DFT results

[hybrid DFT (HSE06)] Hf₄Se₃S₅ in Cm, no. 8, Cm atomic arrangement with 50% mixed pairs (remark: doubtful: it includes the strain energy of another functional's geometry): total energy with respect to the Cm configuration with 58% unlike-atom pairs = -1.530 meV/atom
[DFT (LDA)] Y2Se3 in Pnma, +2% biaxial strain in the (001) plane: calculated energy gap = 0.3 eV
[DFT-PBEsol] Cd₅HgS₃Se₃ in Cm, no. 8: a = 15.59 Å, unit-cell parameter b = 4.226 Å, lattice parameter c = 10.05 Å, mass per unit volume = 5.699 g/cm³, mean nearest-neighbour distance = 2.558 Å, cell angle beta (conventional cell) = 105.4 deg
[PET-OMat-S (machine-learned potential)] Al₂AsSb in Pmn2₁, no. 31: lowest zone-centre optic mode frequency (negative when imaginary) = 61.04 1/cm
[HSE06@PBE] HgZnSn2O6 in R3, -1.2% biaxial strain in the (0001) plane: calculated energy gap = 2.1 eV
[TPSS] Mo in Im-3m, at 10 GPa: density of states within about 0.2 eV of the Fermi energy = 0.607 states/eV per atom, average Fermi velocity = 8.228 10⁵ m/s
[PBE+D3(BJ)] Zn₂Au₂O₅ in P3̄m1, no. 164: density of states within about 0.2 eV of the Fermi energy = 0.780 states/eV per atom
[PET-OMat-S (machine-learned potential)] CdCu3O4 in Pm-3m: lowest zone-centre optic mode frequency (negative when imaginary) = 53.08 1/cm
[WC] ScYN₂ in P3m1, no. 156: hole effective mass (harmonic mean over directions) = 0.437 m_e
[DFT (r2SCAN)] C in Fd3̄m, no. 227, -1% strain applied along the [110] axis: mean atomic volume = 6 Å3/atom; vs experiment: unstrained C (Fd-3m): volume = 5.67 Å³/atom (323 K, diffraction)
[DFT-PBE] GeSiC₂ in R3m, no. 160: a = 3.172 Å, lattice parameter c = 16.26 Å, mass per unit volume = 4.385 g/cm³, mean nearest-neighbour distance = 1.777 Å
[DFT-PBE] NbP in I41md, +2% biaxial strain in the (001) plane: strain energy = 12.83 meV/atom, avg. in-plane stress (+ = tension) = 6.664 GPa
[DFT-PBE] YLuAl₂O₆ in R3, no. 146: mean atomic volume = 10 Å3/atom
[DFT-PBEsol] Sb2Se3, sheet, +4% uniaxial strain along a shortest lattice vector, other dimensions held: electron band mass = 0.11 m_e
[PBE+rVV10L] ReSbBr in P6̄m2, no. 187: net magnetization = 0.2 μB/atom
[PET-OMAD-S (machine-learned potential)] Li₂PbAl in P4/mmm, no. 123 (remark: without LO-TO splitting): highest optical phonon frequency at Γ = 343 1/cm